First-principles data

r2SCAN run on trigonal YMg4Al7C8 (0001) in P3m1, trigonal (remark: may be polar) finished: surface energy = 1.64 J/m^2
HSE06 run on Ca3Al2Sb4 in I-42d finished: heat of formation = -0.65 eV atom⁻¹
r2SCAN run on rhombohedral MgPdO3 in R3c, rhombohedral finished: average volume per atom = 10.3 Å3/atom
HSE06 run on hexagonal InAlO3 in P6_3/mmc, hexagonal finished: theoretical minimum direct energy gap = 4.44 eV, theoretical electronic band gap E_g with SOC included = 4.11 eV, density = 5.83 g/cm^3, formation energy ΔE_cp relative to the most competing phases = 36 meV atom⁻¹
r2SCAN run on rhombohedral ScTi4Si2N8 in R-3m, rhombohedral finished: heat of formation = -1.69 eV atom⁻¹
r2SCAN run on orthorhombic MgAlB4 in Cmmm, orthorhombic finished: root-mean-square band velocity at E_F = 11.23 10⁵ m/s
anisotropic Eliashberg theory in r2SCAN run on rhombohedral ScZr2 in R-3m, rhombohedral, spin-orbit: if heavy finished: anisotropic Eliashberg T_c (r2SCAN, with any spin-orbit correction) = 9.5 K
r2SCAN run on tetragonal HfZr2Pd in P4mm, tetragonal finished: density = 9.48 g/cm^3, formation energy ΔE_cp relative to the most competing phases = 33 meV atom⁻¹, cohesive energy = 5.81 eV atom⁻¹, electronic density of states at the Fermi level N(E_F) = 0.78 per eV per atom
r2SCAN run on cubic Si3(BO3)4 (211) in I-43d, cubic (remark: may be polar) finished: surface energy = 1.39 J/m^2
isotropic Eliashberg theory in r2SCAN run on rhombohedral Sc2N in R-3m, rhombohedral finished: superconducting critical temperature T_c from the isotropic Eliashberg equations = 0.4 K
AMSET without the carriers' screening of phonons (r2SCAN's bands fitted to HSE06's, with spin-orbit coupling) run on Ga2Te5 in P4/nnc, temperature: 600, bands: hse06, carriers: holes, doping: 19 finished: hole mobility at 600 K (AMSET) = 17 cm²/(V s), hole mobility μ_h at 600 K along the second-highest-mobility axis (AMSET) = 21 cm²/(V s), relative contribution of polar optical phonons to hole scattering in the pure crystal at 600 K = 89 %, polar optical phonon scattering rate of holes in the pure crystal at 600 K = 154.5 per ps, AMSET carrier mobility at a p-type doping level of 10¹⁹ cm⁻³ and T = 600 K = 15 cm²/(V s), AMSET electrical conductivity at 600 K for a hole concentration of 10¹⁹ cm⁻³ = 24 S/cm
r2SCAN+rVV10 run on 2H beta-gallium monoselenide (0001) finished: ionisation energy = 5.73 eV; vs lab value: GaSe (P-6m2): ionisation energy 5.4 eV (ultraviolet photoemission in ultrahigh vacuum)
DD-r2SCANH with spin-orbit coupling run on orthorhombic RuOsSi4 in Cmce, orthorhombic finished: theoretical VBM–CBM gap = 1.20 eV
r2SCAN run on TlBiNiMnO6 in Pc finished: average volume per atom = 11.2 Å3/atom
rev-vdW-DF2 run on Ge5Te2 in P-4m2 finished: density = 5.32 g/cm^3, formation energy ΔE_cp relative to the most competing phases = 95 meV atom⁻¹, electronic density of states at the Fermi level N(E_F) = 0.26 per eV per atom
Boltzmann equation in PET-MAD, on a structure that the potential relaxed and DFT didn't run on orthorhombic titanium(IV) oxide in Pnma, orthorhombic, temperature: 300 finished: off-diagonal fraction κ_OD/κ_L at 300 K (phonon Boltzmann transport, MLFF) = 11.27 %, fraction of the scattering of heat-carrying phonons arising from four-phonon (4ph) processes at 300 K in a Boltzmann transport calculation with a machine learning interatomic potential (MLIP) = 12.1 %, MFP below which phonons contribute 50% of κ_lat at 300 K (ML potential, BTE) = 13.2 nm, lattice thermal conductivity κ_a at 300 K (Boltzmann transport, ML potential) = 4.42 W/mK, κ_L along b at 300 K (BTE, MLIP) = 9.47 W/mK, lattice thermal conductivity along the c axis at 300 K (BTE, MLIP) = 4.21 W/mK; vs lab value: TiO2 (phase not stated): thermal conductivity 9 W/(m K) (in the basal plane, 273 K); TiO2 (rutile, P42/mnm): thermal conductivity 13 W/(m K) (along c, 273 K)
PBEsol run on cubic dysprosium monoarsenide in Fm-3m, cubic finished: heat of formation = -1.57 eV atom⁻¹; vs lab value: formation enthalpy -78.1 kcal/mol (NaCl structure)
r2SCAN+U run on orthorhombic PtWO4 in Cmmm, orthorhombic finished: average volume per atom = 14.7 Å3/atom
r2SCAN run on monoclinic IrPtP4 in P2_1/c, monoclinic, temperature: 300 finished: highest principal lattice thermal conductivity (LTC) at 300 K from an r2SCAN phonon BTE calculation = 49.70 W/mK, mean κ_lat at 300 K with no phonon–isotope scattering (r2SCAN phonon BTE) = 44.13 W/mK, proportion of heat-carrying phonon scattering due to four-phonon interactions in an r2SCAN BTE calculation at 300 K = 1.8 %, phonon mean free path at 50% cumulative lattice thermal conductivity at 300 K (BTE, r2SCAN) = 257.3 nm, κ_lat along the a axis at 300 K from the phonon Boltzmann equation in r2SCAN = 37.42 W/mK, BTE-calculated b-direction phonon thermal conductivity κ_ph at 300 K in r2SCAN = 49.70 W/mK
r2SCAN+rVV10 run on LaY3Rh3PtSbTe3 in R3m, (11-20) surface finished: ionisation energy = 3.69 eV
Boltzmann equation in PET-MAD, on a structure that the potential relaxed and DFT didn't run on KNaNb2O4 in P-3m1, temperature: 300 finished: off-diagonal fraction κ_OD/κ_L at 300 K (phonon Boltzmann transport, MLFF) = 0.60 %, fraction of the scattering of heat-carrying phonons arising from four-phonon (4ph) processes at 300 K in a Boltzmann transport calculation with a machine learning interatomic potential (MLIP) = 10.0 %, MFP below which phonons contribute 50% of κ_lat at 300 K (ML potential, BTE) = 35.8 nm, lattice thermal conductivity κ_a at 300 K (Boltzmann transport, ML potential) = 33.70 W/mK, κ_L along b at 300 K (BTE, MLIP) = 33.70 W/mK, lattice thermal conductivity along the c axis at 300 K (BTE, MLIP) = 6.78 W/mK
r2SCAN+rVV10 run on hexagonal Au2Bi3 (10-14) in P6_3/mmc, hexagonal finished: surface energy = 0.69 J/m^2
r2SCAN run on Li2BaBiF6 in Fm-3m finished: magnetic moment per atom = 0.10 μB/atom
r2SCAN, harmonic run on rhombohedral Ni4CuBe8 in R-3m, rhombohedral finished: r2SCAN-calculated lowest optical vibrational frequency at Γ (minus sign for imaginary modes) = 103 1/cm, r2SCAN frequency of the highest-lying Γ phonon before the LO-TO correction = 602 1/cm, lowest phonon frequency at cell-doubling wave vectors from r2SCAN (negative values denote imaginary modes) = 54 1/cm, largest-magnitude imaginary frequency in the r2SCAN phonon spectrum (shown as negative, 0 if none) = 0 1/cm, maximum phonon frequency (r2SCAN) = 608 1/cm, mean phonon wavenumber at the r²SCAN level = 365 1/cm
anisotropic Eliashberg theory in r2SCAN run on rhombohedral Zr7N6H2 in R-3m, rhombohedral finished: anisotropic Migdal–Eliashberg critical temperature T_c calculated with r²SCAN = 0.0 K
rev-vdW-DF2 run on orthorhombic Cs3AuBr in Ama2, orthorhombic finished: density = 3.86 g/cm^3, formation energy ΔE_cp relative to the most competing phases = 65 meV atom⁻¹, electronic density of states at the Fermi level N(E_F) = 0.35 per eV per atom
r2SCAN run on rhombohedral HeB12 in R-3m, rhombohedral finished: average volume per atom = 6.9 Å3/atom
r2SCAN, with independent particles run on epsilon-tantalum(III) nitride in P-62m, hexagonal finished: extinction coefficient κ of the film at a wavelength of 365 nm = 2.25, real part of the film's complex refractive index at 365 nm = 3.48
r2SCAN+rVV10 run on rhombohedral Sr3SnTe4 in R-3m, rhombohedral finished: density = 5.15 g/cm^3, formation energy ΔE_cp relative to the most competing phases = 32 meV atom⁻¹, cohesive energy = 3.98 eV atom⁻¹
r2SCAN+rVV10 run on Tc2Se3S in P-1, (001) surface finished: ionisation energy = 5.53 eV
r2SCAN run on MoZnGa3 in R-3m, (21-31) surface finished: electron work function = 4.16 eV
rev-vdW-DF2 run on Al2CS in R-3m finished: theoretical VBM–CBM gap = 2.42 eV